DFT results

formula & space group & case & method & remark & result & experiment \\
\hline
Zn2SSe & P3m1, no. 156 & +3% axial strain along [11-20] at fixed cross-section & DFT-PBEsol & - & calculated smallest direct gap 1.237 eV & - \\
W7Co & C2/m, no. 12 & fixed W7Mo cell & DFT-PBEsol & - & net moment 0.24 μB per atom & - \\
cubic perovskite calcium stannate & - & - & CHGNet 0.3.0 (machine-learned potential) & - & bulk modulus 185 GPa & CaSnO3 (Pnma): bulk modulus 162.6 GPa (single crystal, single-crystal X-ray diffraction under pressure) \\
ruthenium tetroxide & C2/c, no. 15 & uniaxial [001] strain of -1.6% & r²SCAN+D3(BJ) & - & volume 14.4 Å³ per atom & - \\
AgCu3In2 & Amm2, no. 38 & (001)-plane biaxial strain: +2.4%, cell clamped out of plane & DFT-PBEsol & - & density of states within about 0.2 eV of the Fermi level 0.270 states/eV per atom; mean in-plane stress, positive in tension 4.697 GPa & - \\
NaH2AlCO5 & Imma & +2% uniaxial strain along [001] & DFT-PBEsol & - & calculated smallest direct gap 5.147 eV & - \\
TmFe2Al & Pnma & - & DFT-PBE & - & volume 16.6 Å³ per atom & - \\
cerium tritelluride & - & 2D slab, under an in-plane biaxial strain of -2% & SevenNet-l3i5 (machine-learned potential) & - & energy relative to the unstrained cell 10.47 meV/atom; mean in-plane stress, positive in tension -3.586 N/m & - \\
copper scandium oxide & P63/mmc, no. 194 & fixed CuInO2 cell & DFT-PBEsol & doubtful & hole mass (harmonic mean over directions) 2.287 m_e & - \\
BaSrHf2O6 & Fm-3m, no. 225 & +1% equibiaxial strain in (111) & DFT-PBE & - & energy relative to the unstrained cell 2.571 meV/atom; mean in-plane stress, positive in tension 2.931 GPa & - \\
Tl2ClBr & P4/mmm, no. 123 & - & WC & without LO-TO splitting & top optical phonon 142 cm⁻¹ & - \\
Te2Nb2O9 & Fdd2, no. 43 & - & DFT-r2SCAN & - & hole mass (harmonic mean over directions) 1.382 m_e & - \\
Pd3Cu3Sn2 & R-3m & - & PET-OMat-S (machine-learned potential) & - & volume 15.7 Å³ per atom & - \\
CuAgCr2Ti2S8 & Imm2, no. 44 & - & DFT-PBEsol & - & volume 17.6 Å³ per atom & - \\
fluorite zirconia & - & - & HSE06@PBE & - & calculated band gap 5.37 eV & band gap 5.8 eV (cubic fluorite, indirect) \\
AsSbSTe2 & R3m, no. 160 & - & PBE+D3(BJ) & without LO-TO splitting & top optical phonon 214 cm⁻¹ & - \\
Li3Ge2 & P4/mbm, no. 127 & - & DFT-r2SCAN & - & calculated band gap 0.00 eV & - \\
tungsten trisulfide & Pm-3m, no. 221 & +3% equibiaxial strain in (001) & DFT-PBEsol & without LO-TO splitting & top optical phonon 387 cm⁻¹ & - \\
CdBeH2F2 & Cmmm, no. 65 & - & vdW-DF-C09 & doubtful: it includes the strain energy of another functional's geometry & energy of formation -1.20 eV per atom & - \\
L10 VIr & P4/mmm & +1.5% biaxial strain in the (001) plane & DFT-PBEsol & - & density of states within about 0.2 eV of the Fermi level 1.099 states/eV per atom; mean Fermi velocity 4.230 10⁵ m/s; mean in-plane stress, positive in tension 6.302 GPa & - \\
ZrGeTe4 & Cmc21 & -3.6% uniaxial strain along [001] & PET-MAD-S 1.6+D3(BJ) (machine-learned potential) & - & volume 29.2 Å³ per atom & unstrained ZrGeTe4 (Cmc21): volume 29.04 Å³/atom (150 K, diffraction) \\
scandium oxide & R-3m, no. 166 & - & DFT-PBEsol & doubtful: the cell is unstable against strain in DFT & elastic constant C11 69.38 GPa; elastic constant C12 14.64 GPa; elastic constant C13 -7.76 GPa; elastic constant C33 14.32 GPa; elastic constant C44 -7.40 GPa & - \\
Rb2Au2Zr2PN3 & Fmm2, no. 42 & - & DFT-PBEsol & doubtful & mean electron mass 0.26 electron masses & - \\
tetragonal lead titanate & P4mm, no. 99 & - & PBE+U & - & hole mass (harmonic mean over directions) 0.571 m_e & - \\
HfZr3O8 & I-42m, no. 121 & - & DFT-PBE & doubtful & shortest distance from Hf to its first shell of neighbours 2.078 Å; longest distance from Hf to its first shell of neighbours 2.078 Å & - \\
Ba2CdTeS6 & I4/m, no. 87 & under 4.5 GPa & r²SCAN+D3(BJ) & doubtful: it relaxed to a cell whose proportions differ from the given one's by over 8% & volume 23.6 Å³ per atom & - \\
Zr3Ga2 & P4/mbm, no. 127 & +0.75% equibiaxial strain in (001) & DFT-PBEsol & - & strain normal to the (001) plane -1.115 % & - \\
cubic strontium titanate & Pm-3m, no. 221 & +1.5% equibiaxial strain in (001) & DFT-PBEsol & - & lowest optical phonon at the zone centre (negative if imaginary) -163.8 cm⁻¹; mean electronic relative permittivity 6.396; long-wavelength refractive index (mean over directions) 2.529; birefringence (extraordinary less ordinary index) 0.026 & unstrained SrTiO3 (Pm-3m): electronic permittivity 6.1 (refractive index squared), refractive index 2.409 (single crystal, at 589 nm); unstrained SrTiO3 (phase not stated): size of the birefringence 0.001 (single crystal, 99% 18O-substituted, ferroelectric, approximate low-temperature maximum, zero field, rotating analyzer) \\
BaCaZr2O6 & I-42m, no. 121 & - & rigid-ion Morse (force field) & without LO-TO splitting & top optical phonon 931 cm⁻¹ & - \\
Al2NP & R3m, no. 160 & uniaxial [1-100] strain of +0.5% & DFT-r2SCAN & - & calculated band gap 0.00 eV & - \\
TiMoS2Te2 & P-6m2, no. 187 & +0.5% equibiaxial strain in (0001) & DFT-r2SCAN & - & density of states within about 0.2 eV of the Fermi level 0.672 states/eV per atom & - \\
w-aluminum nitride & - & - & DFT-PBE & - & calculated smallest direct gap 4.186 eV & band gap 6.2 eV (adamantine, 300 K) \\